When Al$_{3}$Ga$_{5}$Se$_{8}$ (P3m1, no. 156) is calculated with PBEsol+D3(BJ) (remark: doubtful: it includes the strain energy of another functional's geometry), the ΔE$_{f}$ is -0.54 eV/atom.
We ran GGA-PBEsol on FeB-type ThSi and found that its density of electronic states g(E) within roughly 0.2 eV on either side of the Fermi level is 0.722 states/eV per atom, its Voigt–Reuss–Hill shear modulus is 41.94 GPa, its Hill Young's modulus E$_{H}$ is 110.7 GPa, its isotropic Poisson ratio (VRH) is 0.319, its longitudinal sound velocity v$_{l}$ (polycrystalline) is 4.147 km/s and its v$_{t}$ (polycrystal) is 2.138 km/s.
Measurements on unstrained Ga2O3 (monoclinic, C2/m) find a band gap of 4.9 eV. When β-Ga2O3 (C2/m) (+2% uniaxial strain along [010]) is calculated with r²SCAN, the calculated band-gap energy is 2.53 eV.
As measured, GeSb2Te4 (layered tetradymite-like, R-3m) has a formation enthalpy of -79.14 kJ/mol (298 K, silver-saturated, extrapolated from 455-505 K, EMF of galvanic cells). We ran rVV10 on GeSb$_{2}$Te$_{4}$ (R3m, no. 160) and found that its ΔE$_{f}$ is -0.11 eV/atom.
We ran GGA-PBEsol on Pb$_{2}$SiGe$_{3}$ (Cm, no. 8) ([001] axis strained uniaxially by +3.6%) and found that its maximum distance from Ge to its first-shell neighbors is 2.744 Å and its mean lateral strain ε$_{lat}$ is -1.124 %.
We ran GGA-PBEsol on MoZrCaO$_{6}$ (P312, no. 149) and found that its ΔE$_{f}$ is -2.81 eV/atom.
When a two-dimensional crystal of C (uniaxially strained in-plane by +1%, normal to a shortest lattice vector) is calculated with PET-OMAD-S (machine-learned potential) (remark: without LO-TO splitting), the highest phonon wavenumber at q = 0 (without LO–TO splitting) is 1559 cm⁻¹.
We ran vdW-DF-C09 on Hf2ZrSnSe8 (P2/m) and found that its ΔE$_{f}$ is -1.12 eV/atom.
When GeSiO4 (P63) is calculated with HSE06@PBE, the calculated E$_{g}$ (direct) is 6.207 eV.
When B2 CuPd (Pm-3m) (+2% biaxial strain in the (001) plane) is calculated with GGA-PBEsol, the ρ is 10.77 g/cm³, the ⟨d$_{NN}$⟩ is 2.574 Å, the shortest Pd–neighbor distance in the first coordination shell is 2.574 Å, the maximum distance from Pd to its first-shell neighbors is 2.574 Å and the strain perpendicular to the (001) plane is -3.130 %.
We ran LDA on Pt3Ni5Si8 (Cm) (remark: doubtful: it includes the strain energy of another functional's geometry) and found that its ΔE$_{f}$ is -0.63 eV/atom.
We ran SevenNet-l3i5+D3(BJ) (machine-learned potential) on SbGa$_{3}$O$_{6}$ (R3, no. 146) and found that its bulk modulus is 155 GPa.
We ran vdW-DF-cx on Au$_{3}$CsO$_{2}$ (P$\bar{3}$m1, no. 164) (ε$_{biax}$ = -2.25% in the (10$\bar{1}$0) plane, all other strains zero) (remark: doubtful: it relaxed to a cell whose proportions differ from the given one's by over 8%) and found that its harmonic average of the effective mass of holes over crystal directions is 0.418 m0, its strain-induced change in total energy is 4.641 meV atom⁻¹ and its ⟨σ$_{∥}$⟩ (tension positive) is -1.589 GPa.
When InCuCo (P3m1, no. 156) is calculated with MACE-MPA-0 (machine-learned potential), the Voigt–Reuss–Hill shear modulus is 25.84 GPa, the Hill Young's modulus E$_{H}$ is 72.25 GPa, the second-order elastic constant C$_{11}$ is 202.2 GPa, the second-order elastic constant C$_{12}$ is 90.20 GPa, the second-order elastic constant C$_{13}$ is 75.03 GPa and the second-order elastic constant C$_{33}$ is 181.2 GPa.
We ran GGA-PBE on CsTiCl3 (P63/mmc) (-1.5% biaxial strain in the (0001) plane) and found that its mean atomic volume is 27.9 Å³/atom.
We ran mBJ on CdMgGeSiO$_{6}$ (R3, no. 146) (-1.5% (0001) biaxial strain) and found that its calculated band-gap energy is 5.30 eV.
In the lab, GeSe (orthorhombic layered, Pnma) shows a = 4.44, b = 3.86, c = 10.81 Å (on the paper's own axes). In the lab, unstrained GeSe (orthorhombic, Pnma) shows a density of 5.52 g/cm³. When alpha-GeSe (Pnma, no. 62) (-2% (100) biaxial strain) is calculated with rVV10, the unit-cell edge length a is 11.41 Å, the lattice constant b is 3.872 Å, the lattice constant c is 4.395 Å, the ρ is 5.185 g/cm³, the ⟨d$_{NN}$⟩ is 2.619 Å and the shortest Ge–neighbor distance in the first coordination shell is 2.619 Å.
When a two-dimensional crystal of W$_{2}$Se$_{3}$S (isotropic in-plane strain of +1%) is calculated with GGA-PBEsol (remark: doubtful), the valence band maximum below the vacuum level is 5.47 eV.
We ran MACE-MPA-0 (machine-learned potential) on Sc$_{3}$GaCdZnO$_{8}$ (R3m, no. 160) (remark: without LO-TO splitting) and found that its highest phonon wavenumber at q = 0 (without LO–TO splitting) is 635 cm⁻¹.
We ran GGA-PBEsol on NiCo$_{2}$Si$_{6}$ (P$\bar{3}$m1, no. 164) (at a pressure of 8 GPa) and found that its relative volume change is -3.814 %.
We ran GGA-PBE on SnSi$_{5}$ (I$\bar{4}$m2, no. 119) and found that its effective mass of electrons is 0.29 m0.
When Cd4Se3Te (P3m1) is calculated with LDA, the mean atomic volume is 28.8 Å³/atom.
We ran LDA on WTiN$_{2}$ (R$\bar{3}$m, no. 166) (in the TiNbN$_{2}$ lattice) and found that its density of electronic states g(E) within roughly 0.2 eV on either side of the Fermi level is 0.568 states/eV per atom and its ⟨v$_{F}$⟩ is 5.810 10⁵ m/s.
When CuIr (P$\bar{6}$m2, no. 187) is calculated with PET-OMat-S (machine-learned potential), the mean atomic volume is 13.5 Å³/atom.